First-principles data

According to DFT (LDA), YbP (space group Fm-3m) has a spin magnetic moment of Yb of 0.00 μ_B. Measurements on YbP (Fm-3m) find an ordered moment of 0.79 μB (for Yb).
At the BLYP level, MoBr₃ (space group Pmmn) (remark: it relaxed far from the starting structure; in its own antiferromagnetic order) shows a net spin moment of 0.00 μ_B/atom.
According to DFT-PBEsol, chalcopyrite AgGaS₂ (space group I4̄2d) has a cell volume per atom of 21.0 Å³ per atom. Measurements on AgGaS2 (I-42d) find a volume of 21.30 Å³/atom (diffraction).
According to DFT-PBE, 2H-MoSe₂ has an isotropic shear modulus of 15.0 GPa, a polycrystalline elastic modulus E of 36.3 GPa, an isotropic Poisson's ratio of 0.210, a C11 of 144 GPa, a C12 of 33.2 GPa and a C13 of 0.7 GPa. In the lab, it shows a C11 of 191 GPa (single crystal, micro-Brillouin light scattering) and a C12 of 49 GPa (single crystal, micro-Brillouin light scattering).